Calculated properties

CaZn2PBr3 in Pm by r2SCAN => average volume per atom 27.8 Å^3/atom
Zn2Mg2SeTe3 in R3m, +2% uniaxial strain along [11-20] by HSE06 => average volume per atom 29.8 Å^3/atom
Al3AsSb2 in P3m1, -0.8% biaxial strain in the (0001) plane by LDA => average volume per atom 26.0 Å^3/atom
GaIn3N3As in P3m1 by HSE06 => average volume per atom 17.0 Å^3/atom
ScAuS2 in R3m by r2SCAN => average volume per atom 20.6 Å^3/atom
YLuBiO2 in I4mm by optPBE-vdW => average volume per atom 20.0 Å^3/atom
wurtzite boron monophosphide, under uniaxial strain of -1.2% in the [0001] direction by SOGGA11 => average volume per atom 11.4 Å^3/atom; vs experimental value: unstrained BP (F-43m): volume = 11.77 Å³/atom (diffraction)
GaHBr in Immm by GAM => average volume per atom 29.6 Å^3/atom
CrIr3 in Pm-3m, -1.5% equibiaxial strain in (110) by r2SCAN => average volume per atom 13.5 Å^3/atom
ReWS2Se2 in Cm by rVV10 => average volume per atom 19.9 Å^3/atom
TiHfWC3 in Imm2 by PET-OMAD-S (machine-learned potential) => average volume per atom 10.7 Å^3/atom
LuWO4 in P2/c, +0.8% equibiaxial strain in (010) by HSE06 => average volume per atom 11.9 Å^3/atom
In3AlAs4 in P3m1 by HSE06 => average volume per atom 27.0 Å^3/atom
Zr3Nb2MoN6 in P3m1 by MACE-MPA-0 (machine-learned potential) => average volume per atom 11.4 Å^3/atom
YRhAuCu in Pmmm by optB88-vdW => average volume per atom 17.3 Å^3/atom
NiSn in P63/mmc by SCAN => average volume per atom 16.8 Å^3/atom; vs experimental value: volume = 18.18 Å³/atom (diffraction)
FeNi4 in Immm, +1.5% equibiaxial strain in (100) by PET-OMat-S (machine-learned potential) => average volume per atom 11.2 Å^3/atom
AgZrPd2 in P4/mmm by PBEsol => average volume per atom 16.7 Å^3/atom
B4P3Sb in P3m1 by GFN1-xTB (tight binding) => average volume per atom 13.1 Å^3/atom
LiNbPtHg in F-43m by LC-ωPBE => average volume per atom 15.4 Å^3/atom
In3PAsSb in P3m1 by r2SCAN+SOC => average volume per atom 29.7 Å^3/atom
MgCdTe2 in Pmn21 by OFR2 => average volume per atom 33.5 Å^3/atom
Rb2HfCl2I4 in C2/m by MS0 => average volume per atom 39.4 Å^3/atom
PbSnSSe in R3m by rev-vdW-DF2 => average volume per atom 27.8 Å^3/atom
ZrScAu2 in P4mm by r2SCAN-L => average volume per atom 20.1 Å^3/atom
YSbV2O8 in I-4m2 by rev-vdW-DF2+U => average volume per atom 13.6 Å^3/atom
Sc2SbSe in P4/mmm by PET-OMAD-S (machine-learned potential) => average volume per atom 22.2 Å^3/atom
Mg3ZnSi2O8 in R-3m by SevenNet-l3i5 (machine-learned potential) => average volume per atom 9.8 Å^3/atom
IBr3 in P-1 by LDA => average volume per atom 30.9 Å^3/atom
Sn2Ge3C5Si2 in P1 by r2SCAN => average volume per atom 14.6 Å^3/atom
Mg2PtGaO6 in R3 by r2SCAN => average volume per atom 10.2 Å^3/atom
HfRhCuAl in F-43m by HSE06 => average volume per atom 15.2 Å^3/atom